{"formula": "ε-titanium monoxide", "case": "point defect Pb_{Ti} (6-fold site), with 5.56% lead", "xc": "DFT-PBEsol", "cell parameter a [angstrom]": 4.998, "cell length c [angstrom]": 2.927, "⟨d⟩ from the doped site to its 6 NNs [angstrom]": 2.370, "per-atom volume change ΔV/V_0 [%]": 4.875}
{"formula": "CaTe₂", "sg": "Pa3̄", "case": "point defect As_{Te}, site fraction 1/16", "xc": "DFT-r2SCAN", "cell parameter a [angstrom]": 7.554, "average distance from the impurity site to its closest neighbour [angstrom]": 2.555, "per-atom volume change ΔV/V_0 [%]": -1.081}
{"formula": "ordered Ba₀.₅Sr₀.₅HfO₃", "sg": "Cmmm", "case": "point defect Fe_{Hf}, with 12.5% iron", "xc": "DFT-r2SCAN", "remark": "doubtful", "cell parameter a [angstrom]": 8.163, "length of lattice vector b [angstrom]": 8.259, "cell length c [angstrom]": 4.140, "⟨d⟩ from the doped site to its 6 NNs [angstrom]": 1.984, "per-atom volume change ΔV/V_0 [%]": -1.861}
{"formula": "diamond-cubic Ge", "sg": "Fd-3m", "case": "As substituting for Ge, 3.12% As", "xc": "DFT-PBE", "cell parameter a [angstrom]": 5.789, "⟨d⟩ from the doped site to its 4 NNs [angstrom]": 2.553, "per-atom volume change ΔV/V_0 [%]": 1.120}
{"formula": "silicon (Si)", "sg": "C2/m", "case": "point defect Bi_{Si} (site 2 of 4), site fraction 1/32", "xc": "DFT-r2SCAN", "cell parameter a [angstrom]": 13.91, "length of lattice vector b [angstrom]": 3.925, "cell length c [angstrom]": 6.331, "⟨d⟩ from the doped site to its 4 NNs [angstrom]": 2.686, "per-atom volume change ΔV/V_0 [%]": 2.480}
{"formula": "Zn₃S₂Se", "sg": "P2₁", "case": "point defect As_{S} (site 1 of 2), site fraction 1/8", "xc": "DFT-PBEsol", "cell parameter a [angstrom]": 5.417, "length of lattice vector b [angstrom]": 5.427, "cell length c [angstrom]": 8.782, "⟨d⟩ from the doped site to its 4 NNs [angstrom]": 2.393, "per-atom volume change ΔV/V_0 [%]": 1.073}
{"formula": "Zn₅CdS₆", "sg": "R3m", "case": "point defect Al_{Zn} (site 4 of 5), with 20% aluminum", "xc": "DFT-PBEsol", "cell parameter a [angstrom]": 3.884, "cell length c [angstrom]": 56.52, "⟨d⟩ from the doped site to its 4 NNs [angstrom]": 2.319, "per-atom volume change ΔV/V_0 [%]": 2.049}
{"formula": "ordered LiTa₀.₅Nb₀.₅O₃", "sg": "R3", "case": "point defect Hg_{Li} (site 1 of 2), site fraction 1/8", "xc": "DFT-PBE", "cell parameter a [angstrom]": 5.292, "cell length c [angstrom]": 13.95, "⟨d⟩ from the doped site to its 6 NNs [angstrom]": 2.516, "per-atom volume change ΔV/V_0 [%]": 3.951}
{"formula": "MgMnZn2Cl8", "case": "sheet", "xc": "DFT-PBE", "cell parameter a [angstrom]": 7.285, "length of lattice vector b [angstrom]": 12.63, "separation of the outermost nuclei along the surface normal [angstrom]": 2.762}
{"formula": "ordered Sn₀.₅Ge₀.₅S₀.₅Se₁.₅", "sg": "P3m1", "case": "ε_biaxial = -1.6%, strain plane (0001)", "xc": "PBE+D3(BJ)", "cell parameter a [angstrom]": 3.623, "cell length c [angstrom]": 12.00}
{"formula": "ordered GaSe₀.₇₅S₀.₂₅", "sg": "P3m1", "case": "point defect P_{Se} (site 2 of 3), site fraction 1/12", "xc": "PBE+D3(BJ)", "cell parameter a [angstrom]": 3.742, "cell length c [angstrom]": 15.46, "⟨d⟩ from the doped site to its 3 NNs [angstrom]": 2.313, "per-atom volume change ΔV/V_0 [%]": -1.323}
{"formula": "C54-titanium disilicide", "observed": "a = 4.8, b = 8.268, c = 8.552 Å (diffraction, on the paper's own axes), density 4 g/cm³ (300 K)", "xc": "DFT-PBE", "cell parameter a [angstrom]": 4.803, "length of lattice vector b [angstrom]": 8.264, "cell length c [angstrom]": 8.567, "mass per unit volume [g/cm3]": 4.064, "mean nearest-neighbor separation [angstrom]": 2.542, "min. internuclear distance [angstrom]": 2.534}
{"formula": "AlTi₂N MAX phase", "case": "point defect In_{Al}, site fraction 1/8", "xc": "DFT-r2SCAN", "cell parameter a [angstrom]": 2.990, "cell length c [angstrom]": 13.70, "⟨d⟩ from the doped site to its 12 NNs [angstrom]": 2.933, "per-atom volume change ΔV/V_0 [%]": 1.179}
{"formula": "1T-tin(IV) selenide", "observed": "a = 3.811, c = 6.137 Å (powder X-ray diffraction)", "xc": "r2SCAN+D3(BJ)", "cell parameter a [angstrom]": 3.826, "cell length c [angstrom]": 6.223}
{"formula": "strontium titanium oxide (SrTiO₃)", "sg": "Pm", "xc": "DFT-PBEsol", "cell parameter a [angstrom]": 3.896, "length of lattice vector b [angstrom]": 3.888, "cell length c [angstrom]": 3.897}
{"formula": "CoRh", "case": "slab model of the (100) surface, thickness ≈ 8 Å, indexed as {0001} in the underlying hexagonal cell", "xc": "DFT-PBEsol", "cell parameter a [angstrom]": 2.622, "length of lattice vector b [angstrom]": 4.462, "mean nearest-neighbor separation [angstrom]": 2.469, "separation of the outermost nuclei along the surface normal [angstrom]": 6.302}
{"formula": "InGa3Te4", "sg": "P3m1", "case": "Si substituting for Ga (site 1 of 6), 5.56% Si", "xc": "r2SCAN+D3(BJ)", "cell parameter a [angstrom]": 4.130, "cell length c [angstrom]": 34.20, "⟨d⟩ from the doped site to its 4 NNs [angstrom]": 2.569, "per-atom volume change ΔV/V_0 [%]": -0.339}
{"formula": "LiCuGa2Se4", "sg": "I-4", "case": "Ge substituting for Ga (site 2 of 2), 1 in 8", "xc": "DFT-r2SCAN", "cell parameter a [angstrom]": 5.728, "cell length c [angstrom]": 11.08, "⟨d⟩ from the doped site to its 4 NNs [angstrom]": 2.546, "per-atom volume change ΔV/V_0 [%]": 1.240}
{"formula": "ordered CdS₀.₇₅Te₀.₂₅", "sg": "R3̄m", "case": "point defect Al_{Cd} (next to 6 S), site fraction 1/16", "xc": "DFT-r2SCAN", "cell parameter a [angstrom]": 3.961, "cell length c [angstrom]": 38.95, "⟨d⟩ from the doped site to its 6 NNs [angstrom]": 2.535, "per-atom volume change ΔV/V_0 [%]": -0.325}
{"formula": "Sn₃CdO₄", "sg": "Amm2", "xc": "PBE+D3(BJ)", "cell parameter a [angstrom]": 3.964, "length of lattice vector b [angstrom]": 7.501, "cell length c [angstrom]": 9.252, "mass per unit volume [g/cm3]": 6.428, "mean nearest-neighbor separation [angstrom]": 2.192, "mean spacing of neighbouring layers [angstrom]": 4.626}
{"formula": "Ti₅CN₄", "sg": "C2/m", "xc": "DFT-r2SCAN", "cell parameter a [angstrom]": 9.992, "length of lattice vector b [angstrom]": 3.008, "cell length c [angstrom]": 7.380}
{"formula": "AgAu₂", "sg": "Immm", "xc": "DFT-PBEsol", "cell parameter a [angstrom]": 2.872, "length of lattice vector b [angstrom]": 4.088, "cell length c [angstrom]": 8.606}
{"formula": "Al2CS", "sg": "R3m", "case": "As substituting for S, 25% As", "xc": "DFT-PBEsol", "cell parameter a [angstrom]": 3.456, "cell length c [angstrom]": 18.26, "⟨d⟩ from the doped site to its 4 NNs [angstrom]": 2.391, "per-atom volume change ΔV/V_0 [%]": 2.314}
{"formula": "Ga5AlN6", "sg": "P3m1", "case": "P substituting for N (site 2 of 6), 1 in 24", "xc": "DFT-PBEsol", "cell parameter a [angstrom]": 3.197, "cell length c [angstrom]": 15.62, "⟨d⟩ from the doped site to its 4 NNs [angstrom]": 2.177, "per-atom volume change ΔV/V_0 [%]": 2.751}
{"formula": "Mg2SSe", "sg": "C2/m", "case": "under -2.4% of biaxial strain in the (11-20) plane ({110} on the underlying cubic axes)", "xc": "DFT-PBEsol", "cell parameter a [angstrom]": 6.354, "length of lattice vector b [angstrom]": 3.815, "cell length c [angstrom]": 6.357}
{"formula": "dolomite-type Mg₀.₅Cd₀.₅CO₃", "observed": "a = 4.779, c = 15.688 Å (295 K, powder XRD)", "xc": "DFT-r2SCAN", "cell parameter a [angstrom]": 4.795, "cell length c [angstrom]": 15.54}
{"formula": "ordered Cd₀.₂₅Zn₀.₇₅S", "sg": "P3m1", "xc": "DFT-PBE", "cell parameter a [angstrom]": 3.924, "cell length c [angstrom]": 12.95}
{"formula": "Ti7WC4", "sg": "R3m", "case": "B substituting for C (next to 6 Ti), 1 in 8", "xc": "DFT-PBEsol", "cell parameter a [angstrom]": 6.024, "cell length c [angstrom]": 14.76, "⟨d⟩ from the doped site to its 6 NNs [angstrom]": 2.134, "per-atom volume change ΔV/V_0 [%]": 1.194}
{"formula": "2H-tin(IV) sulfide", "sg": "P3̄m1", "case": "point defect Ga_{Sn}, site fraction 1/9", "xc": "PBE+D3(BJ)", "cell parameter a [angstrom]": 3.669, "cell length c [angstrom]": 5.583, "⟨d⟩ from the doped site to its 6 NNs [angstrom]": 2.502, "per-atom volume change ΔV/V_0 [%]": -3.886}
{"formula": "IrPt₃Si₄", "sg": "Cm", "xc": "DFT-r2SCAN", "cell parameter a [angstrom]": 11.04, "length of lattice vector b [angstrom]": 7.180, "cell length c [angstrom]": 5.989, "mass per unit volume [g/cm3]": 12.46, "mean nearest-neighbor separation [angstrom]": 2.409, "cell angle beta (conventional cell) [degrees]": 90.02}
{"formula": "zirconium diarsenide (ZrAs₂)", "sg": "Pnma", "case": "point defect Ge_{As} (7-fold site), with 6.25% germanium", "xc": "DFT-PBE", "cell parameter a [angstrom]": 6.810, "length of lattice vector b [angstrom]": 3.717, "cell length c [angstrom]": 9.159, "⟨d⟩ from the doped site to its 7 NNs [angstrom]": 2.871, "per-atom volume change ΔV/V_0 [%]": -0.213}
{"formula": "SbTe₂", "sg": "P3̄m1", "case": "point defect Si_{Sb}, site fraction 1/9", "xc": "DFT-PBEsol", "cell parameter a [angstrom]": 4.288, "cell length c [angstrom]": 5.664, "⟨d⟩ from the doped site to its 6 NNs [angstrom]": 2.827, "per-atom volume change ΔV/V_0 [%]": -1.986}